Experimentally, SrZn2P2 (P-3m1) has an ionisation energy of 5 eV (powder, photoelectron yield spectroscopy).
Q: What does TM give for SrZn2P2(101) surface (I4/mmm, tetragonal) (11.2 Å film)?
A: The ionisation energy is 4.70 eV.

Q: What does r²SCAN give for a sheet of NbS2H (R3m) (2 layers)?
A: The ionisation energy is 6.52 eV.